Calculated properties

tetragonal ordered Sn0.25Si0.25Ge0.5 in #115, -3% strain applied along the [100] axis
functional: PET-MAD-S 1.6 (machine-learned potential)
remark: without LO-TO splitting
highest optical phonon frequency at Γ: 380 cm^-1

orthorhombic NiCoW2 in #47
functional: revTPSS
density of states N(E) averaged over approximately E_F ± 0.2 eV: 0.735 states/eV per atom
average Fermi velocity: 3.727 10⁵ m/s

CsKCl2 in Cmcm, on the lattice of CsAgCl2
functional: PBEsol
electron band mass: 0.50 m₀

tetragonal ordered Sn0.5Si0.5O2 in #141
functional: WC
hole eff. mass (directional harmonic avg.): 2.327 m₀

tetragonal CuNd2S4 in #139
functional: r2SCAN
remark: doubtful
density of states N(E) averaged over approximately E_F ± 0.2 eV: 0.189 states/eV per atom
spin polarisation near the Fermi level: 2.31 %

ordered In0.75Ga0.25Se, freestanding sheet, biaxial in-plane strain ε = +4%
functional: PBEsol
VBM depth below vacuum: 5.76 eV

monoclinic TaNb2TiO8 in #6, +3.6% biaxial strain parallel to (010)
functional: PBE
maximum distance from O to its first-shell neighbors: 2.489 Å
ε_zz (z normal to the (010) plane): -2.027 %

rhombohedral FeBiO3 in #161
functional: PBEsol
remark: not the ground state
theoretical density: 9.022 g cm⁻³
mean nearest-neighbor separation: 2.030 Å
unit-cell edge length a: 5.460 Å
lattice parameter c: 13.38 Å
mean bond length between the Bi site and its 6 nearest neighbours: 2.403 Å
observed: density 8.4 g/cm³, a = 5.564, c = 13.835 Å (296 K, diffraction)